KBa2VS5 (I4/mcm) / DFT-PBE / calculated lowest direct bandgap: 0.74 eV
Magnéli phase V4O7 / hybrid DFT (HSE06) / maximum local magnetic moment: 1.42 μ_B / μ_0M_s: 0.63 T / energetic preference for ferromagnetism over the lowest-lying alternative ordering: 6 meV per magnetic atom
hexagonal CaLa2Ru2 (P-6m2, hexagonal) / DFT-PBE / maximum local magnetic moment: 0.10 μ_B / μ_0M_s: 0.06 T / Fermi-level spin polarization magnitude: 7 % / energetic preference for ferromagnetism over the lowest-lying alternative ordering: 2 meV per magnetic atom
tetragonal RbMgAs (P4/nmm, tetragonal) / DFT-PBE / density: 3.46 g/cm3 / cohesive energy (E_coh): 2.41 eV per atom
SmZnGe (P63/mmc) / DFT-PBE / density: 7.47 g/cm3 / decomposition energy ΔEd (compound minus competing phases): -67 meV atom⁻¹ / N(EF): 0.25 per eV per atom
trigonal Sr6Ac2O9 (P-31m, trigonal) / DFT (r2SCAN) / density: 5.84 g/cm3 / decomposition energy ΔEd (compound minus competing phases): 88 meV atom⁻¹ / cohesive energy (E_coh): 5.62 eV per atom
orthorhombic CsK2BO3 (Pmmn, orthorhombic) / G0W0 with the Bethe-Salpeter equation (from r²SCAN) (remark: estimated for the indirect exciton, with the direct one at 4.94 eV) / calculated optical band gap (G0W0-BSE): 4.80 eV
rhombohedral EuCO3 (R3m, rhombohedral) / hybrid DFT (HSE06) / HSE06 band gap: 2.98 eV
LiGaS2 (I-42d) / r²SCAN+rVV10 / density: 2.97 g/cm3 / decomposition energy ΔEd (compound minus competing phases): -97 meV atom⁻¹ / cohesive energy (E_coh): 3.89 eV per atom [lab value: LiGaS2 (Pna21): density = 2.94 g/cm³ (calculated X-ray density)]
Ca3Y2Sb4 (P-3m1) / DFT (r2SCAN) / magnetic moment: 0.00 μB per atom
orthorhombic Tm2AlO4Br (Cmcm, orthorhombic) / DFT-PBE / formation energy per atom: -3.10 eV per atom
Cs3Ag3Sb2 (R-3m) / DFT (r2SCAN) / atomic volume: 37.8 Å³ per atom
hexagonal Ti2Sn (P63/mmc, hexagonal) / DFT-PBE / magnetic moment: 0.00 μB per atom
RbBa2Nb3O10 (Cmcm) / evGW0 / calculated VBM–CBM gap: 3.22 eV
tetragonal Li2TlLaO4 (I-42m, tetragonal) / DFT (r2SCAN) / atomic volume: 13.0 Å³ per atom
cubic perovskite CsPbF3 / r²SCAN+rVV10 / atomic volume: 22.1 Å³ per atom [lab value: volume = 22.12 Å³/atom (diffraction)]